Simulation summary

Crystal & Symmetry & Case & experimental value & Theory & Remark & Result \\
\hline
FeCo2Ni2 & C2/m & - & - & MACE-MPA-0 (machine-learned potential) & - & energy of formation -0.01 eV/atom \\
orthorhombic Al$_{3}$Zr$_{4}$ & Cmmm & neutral vacancy on the Zr sublattice (8-fold site), 28-atom simulation cell & - & PBE & - & mean outward shift of the defect site's first shell of neighbours -0.079 Å; largest shift of a host atom 0.435 Å \\
orthorhombic ReK$_{2}$I$_{3}$Cl$_{3}$ & Fmm2 & - & - & PBE & doubtful & mean electron mass 1.16 m_e \\
monoclinic Zn$_{3}$HgS$_{2}$Te$_{2}$ & Cm & Br substitutional on Te (next to 1 Hg and 3 Zn), doped with 12.5% bromine & - & PBEsol & - & lattice constant a 13.86 Å; lattice constant b 4.107 Å; lattice constant c 7.122 Å; mean distance from the doped site to its 4 nearest neighbours 2.739 Å; change in volume per atom -0.042 % \\
monoclinic W$_{3}$NbSe$_{2}$S$_{2}$Te$_{4}$ & Pm & I substitutional on Te (site 2 of 4), doped with 25% iodine & - & LDA & doubtful: the average over energy may be far from the value at the Fermi level itself, and can even change the other way & density of states within about 0.4 eV of the Fermi level 0.410 states/eV per atom \\
orthorhombic NbTa$_{2}$Si$_{6}$ & C222 & - & - & PBE & - & mean distance from Nb to its 10 nearest neighbours 2.711 Å \\
orthorhombic BiLiCl$_{2}$Br$_{2}$ & Cmmm & ultrathin sheet, 1 layer thick & - & PBEsol+D3(BJ) & - & electron affinity 3.74 eV \\
orthorhombic Ga$_{5}$P$_{2}$Sb$_{3}$ & Imm2 & - & - & LDA & - & highest zone-centre vibration of the computed cell 361.8 cm⁻¹ \\
S1 Sb2 Se1 Te1 & P2/m & - & - & PBE+D3(BJ) & - & mean distance from Se to its 3 nearest neighbours 2.812 Å; mean distance from S to its 3 nearest neighbours 2.691 Å \\
monoclinic Ge$_{7}$Si$_{5}$ & Cm & neutral vacancy on the Ge sublattice (site 7 of 7), in the germanium-rich limit, using a cell of 36 atoms & - & PBE & - & defect formation energy 3.27 eV \\
Bi$_{2}$Sb$_{2}$Se$_{3}$Te$_{3}$ & - & neutral Te-on-Se antisite defect (next to 1 Bi and 2 Sb) in a sheet, 20-atom simulation cell & - & LDA & - & calculated widest gap near the Fermi level 0.714 eV; calculated gap between filled and empty levels 0.714 eV \\
tetragonal Zn$_{3}$CdO$_{4}$ & P$\bar{4}$m2 & neutral Cd interstitial, 32-atom supercell, referenced to the pure elements & - & PET-OMAD-S (machine-learned potential) & - & defect formation energy 3.52 eV \\
trigonal Cr$_{2}$AgRb$_{3}$O$_{8}$ & P$\bar{3}$m1 & - & - & vdW-DF-cx & - & energy of formation -2.00 eV/atom \\
L10 PtCo & P4/mmm & (110) face, 5.6 Å slab & - & PBEsol & - & mean distance to the nearest neighbour 2.586 Å; distance between the film's outermost nuclei 3.726 Å; shortest distance between two atoms 2.565 Å \\
aluminum arsenide (AlAs) & - & thin (110)-oriented layer, ca. 14 Å thick & - & revTPSS & - & calculated band gap 0.90 eV \\
rhombohedral BiInAg$_{2}$Li$_{4}$ & R3m & neutral Li-on-Ag antisite defect (next to 1 Bi, 3 In and 10 Li), 32-atom supercell, referenced to the pure elements & - & PBE & doubtful: it includes the strain energy of another functional's geometry & defect formation energy 0.03 eV \\
hexagonal-diamond germanium & - & (10$\bar{1}$1) face, 17.1 Å thick hydrogen-passivated film & - & PBE & - & electron affinity 3.96 eV \\
W2MoSi6 & C2/m & - & - & PBE & - & energy of formation -0.38 eV/atom \\
YCl & - & S substituting for Cl in a sheet, 25% S & - & r2SCAN & - & density of states within about 0.4 eV of the Fermi level 0.811 states/eV per atom \\
ScInO3 & R3c & - & - & LDA & - & mean electron mass 0.39 m_e \\
monoclinic yttrium niobate (YNbO$_{4}$) & P2/c & - & YNbO4 (C2/c): band gap 4.4 eV (transmittance) & PBE0@PBE & - & calculated band gap 6.11 eV \\
monoclinic Hf$_{4}$SiCN$_{2}$ & C2/m & - & - & revPBE & - & density of states within about 0.4 eV of the Fermi level 0.319 states/eV per atom \\
orthorhombic InHg$_{3}$ & Pmmn & (100) face, 5.7 Å slab & - & PBEsol & - & work function 4.06 eV \\
hexagonal GaBa$_{3}$N$_{3}$ & P6$_{3}$/m & (0001) face, 8.5 Å slab & - & LAK & - & electron affinity 2.23 eV \\
tetragonal Cu$_{2}$TiHfGe$_{2}$ & I4mm & (100) face, 5.5 Å slab & - & RPBE & - & calculated band gap 0.00 eV \\
trigonal Hg$_{3}$Cd$_{3}$Se$_{5}$Te & P3m1 & neutral vacancy on the Se sublattice (site 3 of 5), 36-atom supercell, referenced to the pure elements & - & PBEsol & - & defect formation energy 2.23 eV \\
rhombohedral ZnGeCSe & R3m & - & - & PBE & - & lattice constant a 3.526 Å; lattice constant c 18.88 Å; density 5.610 g/cm³; mean distance to the nearest neighbour 2.139 Å; shortest distance between two atoms 2.028 Å \\
rhombohedral MoLiC$_{2}$ & R$\bar{3}$m & (11$\bar{2}$0) face, 9.2 Å slab & - & r²SCAN+rVV10 & - & work function 4.66 eV \\
nickel germanide (NiGe) & - & thin (100)-oriented layer, ~8 Å thick, outermost Ge replaced by Al & - & r2SCAN & doubtful & density of states within about 0.2 eV of the Fermi level 0.541 states/eV per atom \\
rhombohedral K$_{2}$ClBr & R$\bar{3}$m & (10$\bar{1}$0) face, 5.1 Å slab & - & HSE06@PBE & - & calculated smallest direct gap 4.981 eV \\
monoclinic Ga$_{3}$Se$_{2}$S & Cm & ultrathin sheet, thickness of 2 layers & - & HSE06@PBE & - & calculated smallest direct gap 2.409 eV \\
monoclinic SnHfO$_{4}$ & P2$_{1}$/m & - & - & r2SCAN & - & calculated band gap 3.55 eV \\